When OsPAs (Pmn21) is calculated with DFT (PBE), the electron effective mass m* is 0.81 mₑ.
Experimentally, InGaP2 (alloy, F-43m) has an electron mass of 0.092 m_e (film, optically detected cyclotron resonance). We ran r²SCAN+D4 on InGaP2 (Cm) (+1.5% uniaxial strain along [100], other dimensions held) and found that its electron effective mass m* is 0.09 mₑ.
We ran r²SCAN+D3(BJ) on AlF3 (Pm-3m) (+1% biaxial strain in the (001) plane) and found that its electron effective mass m* is 0.55 mₑ.
We ran SCAN on BaPbCl₆ (R-3m) and found that its electron effective mass m* is 0.25 mₑ.